Calculated properties

Formula; Space group; Case; Theory; Remark; Result; experiment
BiTaO4; C2/c; -; r²SCANh; without LO-TO splitting; top optical phonon 777 cm⁻¹; -
monoclinic Re2CrCaNa2B6P12(0 0 1); Cm, No. 8; no spin; DFT-r2SCAN; may be polar; surface energy 1.78 J/m²; -
YCrWO6; P312; -; HSE06, on the structure from r²SCAN; -; electronic permittivity 4.38; -
trigonal Al13Be5C4N11; P3m1, No. 156; -; DFT-r2SCAN; -; electronic permittivity by r2SCAN 4.85; -
Be2GeSiN4; I-4; -; DFT-HSE06; -; net moment 0.00 μB per atom; -
tetragonal MoNbSi4; P4/mmm, No. 123; -; DFT-r2SCAN; -; calculated band gap 0.00 eV; -
rhombohedral Sr2ZrTiB4O12; R-3, No. 148; -; HSE06, on the structure from r²SCAN, of the electrons alone, at long wavelengths; -; "birefringence in HSE06 0.167; refractive index in HSE06 1.811"; -
cubic copper vanadium selenide; P-43m, No. 215; temperature: 300, grain: 50; r²SCAN+rVV10; -; "lattice thermal conductivity along c at 300 K by the Boltzmann equation in r2SCAN 7.74 W/(m K); share of the lattice thermal conductivity in r2SCAN with dispersion forces at 300 K that is left in grains of 50 nm 35 %"; thermal conductivity 7.07 W/(m K) (polycrystal, 99% dense, 323 K, less the electrons' part, laser flash with Dulong-Petit heat capacity)
NaSc2AsS2; R-3m; start: r²SCAN, carriers: electrons; G0W0@r²SCAN, with spin-orbit coupling where it matters, averaged at 300 K, over all directions; -; mean electron mass by G0W0 0.54 mₑ; -
monoclinic Cr4Bi3YO12; Pm, No. 6; -; a learned potential, quasi-harmonic to first order, on a structure that the potential relaxed and DFT didn't; -; "mean linear thermal expansion at 300 K by a learned potential 7.6 10⁻⁶/K; mean linear thermal expansion from 300 to 1000 K by a learned potential 8.9 10⁻⁶/K; mean Grüneisen parameter at 300 K by a learned potential 1.53; thermal pressure coefficient at 300 K by a learned potential 4.41 MPa/K"; -
CaSiN2; Pna21; -; DFT-r2SCAN; -; volume 12.4 Å³ per atom; CaSiN2 (Pbca): volume 12.11 Å³/atom (150 K, diffraction)
monoclinic NbCo2La3O9; P21/c, No. 14; -; r²SCAN+U; -; volume 12.8 Å³ per atom; -
NaAuS; C2/m; temperature: 300; DFT-HSE06; -; lattice thermal conductivity along c at 300 K by the Boltzmann equation in HSE06 1.97 W/(m K); -
Mg3VO4; Pm-3m; temperature: 300; Boltzmann equation in PET-OMat, on a structure that the potential relaxed and DFT didn't; -; "mean width of the phonons, as a share of their frequency, at 300 K by the Boltzmann equation in a learned potential 1.05 %; share of the lattice thermal conductivity that is tunnelling between modes at 300 K by the Boltzmann equation in a learned potential 2.06 %; share of the heat-carrying phonons' scattering that is by four-phonon collisions at 300 K by the Boltzmann equation in a learned potential 9.8 %; free path beyond which half of the heat is carried at 300 K by the Boltzmann equation in a learned potential 45.7 nm"; -
orthorhombic Sr2LiGe3; Fddd, No. 70; -; r²SCAN+rVV10; -; net moment 0.00 μB per atom; -
tetragonal Si3C2S2; P-4m2, No. 115; -; r²SCAN+rVV10; -; calculated band gap 0.49 eV; -